1. Sn3Si6C (Imm2): DFT (PBEsol) volume 21.5 Å³/atom
2. In2Ga2AsSb3 (R-3m): DFT (PBEsol) volume 24.1 Å³/atom
3. RhIn2 (Fmmm): DFT (PBEsol) (remark: doubtful: it relaxed to a cell whose proportions differ from the given one's by over 8%) volume 20.8 Å³/atom
4. Co2Pt2Cu3 (C2/m), -0.75% biaxial strain in the (001) plane: EAM (force field) volume 12.0 Å³/atom
5. C6H8N2Se2 (P2_1/c): r²SCAN+D4 volume 11.4 Å³/atom
6. SrRu2S6 (P-31m): PET-OMAD-S (machine-learned potential) volume 18.6 Å³/atom
7. WSSe (P-6m2), P-6m2 order with 7% unlike pairs: rev-vdW-DF2 volume 19.2 Å³/atom
8. Mn2AlGaN (P4/mmm): MACE-MPA-0 (machine-learned potential) volume 11.2 Å³/atom
9. Ti4CN3 (Cmmm): PET-MAD-S 1.6 (machine-learned potential) volume 9.7 Å³/atom
10. CHN5O3 (Cc): r²SCAN+D3(BJ) volume 10.9 Å³/atom; vs experiment: volume = 11.22 Å³/atom (173 K, diffraction)
11. Ca2Ag2CuNi7 (Pm): MACE-MPA-0 (machine-learned potential) volume 14.4 Å³/atom
12. C10H16N2Se2 (P-1), at 1 GPa: rVV10 volume 9.8 Å³/atom
13. Ag2Te2S (C2/m), +3% [010] uniaxial strain: PET-OMat-S (machine-learned potential) volume 28.1 Å³/atom
14. Cu2Ni3Sn2 (C2/m), at 9 GPa: SevenNet-l3i5 (machine-learned potential) volume 14.9 Å³/atom
15. InGa5N5As (P3m1): rev-vdW-DF2 volume 14.0 Å³/atom
16. Zr3AlO (Cmcm), +0.5% (001) biaxial strain: HSE06 hybrid DFT volume 17.2 Å³/atom
17. ZrIrGa5 (P4/mmm), -2% biaxial strain in the (001) plane: DFT (PBEsol) volume 16.4 Å³/atom
18. Ag7Ga (Pmmm): r2SCAN meta-GGA volume 17.2 Å³/atom
19. LaBr3 (P63/mmc): HSE06 hybrid DFT volume 29.1 Å³/atom; vs experiment: LaBr3 (P63/m): volume = 30.98 Å³/atom (diffraction)
20. Sc2ZnGeO5 (P3m1): rev-vdW-DF2 volume 12.3 Å³/atom
21. CoPt2Cu3 (Pmmm), +1.5% biaxial strain in the (001) plane: EAM (force field) volume 12.5 Å³/atom
22. Cs4TaV3N8 (P-4m2): MACE-MPA-0 (machine-learned potential) volume 19.3 Å³/atom
23. Mo7Co6 (R-3m), +1.5% uniaxial strain along [1-100]: EAM (force field) volume 14.2 Å³/atom
24. Hf2VS6 (R-3), at 2 GPa: rev-vdW-DF2 volume 19.3 Å³/atom